Computed values

With DFT-r2SCAN, we obtain for GdLa2B10O19 (space group C2) a cell volume per atom of 10.3 Å³/atom.

Calculations on Li3TaO4 (space group Pmn21) with r2SCAN+SOC yield an E_g (r2SCAN+SOC) of 6.01 eV. When Li3TaO4 (alloy, Fm-3m) is measured, the band gap is 4.65 eV.

Calculations on V2O2F3 (space group Cc) with r2SCAN+U shifted to the HSE06 gap yield a theoretical absorption threshold measured from the band-gap energy of 0.01 eV, an E_onset (direct absorption, α = 10/μm) of 2.25 eV, an α_dir(589 nm) of 0.00 per μm and an ideal solar cell efficiency η (thickness L = 0.5 μm, direct absorption) of 20.1 %.

With r2SCAN+U, we obtain for Ti3NaCs2F12 (space group R-3m) a density of states effective mass for electrons of 5.3 m_e, an effective density of states in the conduction band at 300 K of 3.1e+20 cm^-3, a splitting between the lowest CB and the next like-spin CB of 0.04 eV, an energy offset to the CBM of the other spin channel of 0.67 eV, a hole eff. mass of 11 m_e and a m_h* (DOS) of 7.3 m_e.

Calculations on ZrMgSb (space group I4/mmm) with DFT-r2SCAN yield a shear elastic modulus of 38.8 GPa, a Young's modulus of 98.6 GPa, a Poisson's ratio of 0.27, a D_calc of 5.59 g/cc, a bulk modulus of 70.8 GPa and a Ranganathan–Ostoja-Starzewski anisotropy index of 0.40.

Calculations on Pb2Cl3F (space group C2/m) with DFT-HSE06 yield a theoretical minimum direct band gap of 4.21 eV, a theoretical E_gap with SO coupling of 3.74 eV and a theoretical SOC-corrected minimum direct gap of 3.87 eV.

Calculations on Fe2ZrScSi2C (space group Cm) with DFT-r2SCAN yield a net magnetization of 0.00 Bohr magnetons per atom.

With DFT-r2SCAN, we obtain for Cd4ZrMg3 (space group P4/mmm) a wavelength of the dip in reflectivity of 460 nm and a dip reflectance of 56 %.

With DFT-r2SCAN, we obtain for Pd8AgGa2 (space group C2/m) a Ga 4p orbital occupancy per atom of 2.0 and a band center ε_4p − E_F of occupied Ga states of -4.09 eV.

Calculations on Al2Pt3Rh (space group Pmc21) with DFT-r2SCAN yield an elastic modulus c11 of 336 GPa, an elastic modulus c12 of 191 GPa, an elastic modulus c13 of 169 GPa, an elastic modulus c22 of 331 GPa, an elastic modulus c23 of 161 GPa and an elastic modulus c33 of 330 GPa.

Calculations on AlGa4Cu (space group I4/mcm) with DFT-r2SCAN yield a bulk modulus K of 81 GPa.

With DFT-r2SCAN, we obtain for PtIrNb6 (space group Pm-3) an average Bader charge of Nb of 0.73 e, an average Bader charge of Ir of -2.26 e and an average Bader charge of Pt of -2.14 e.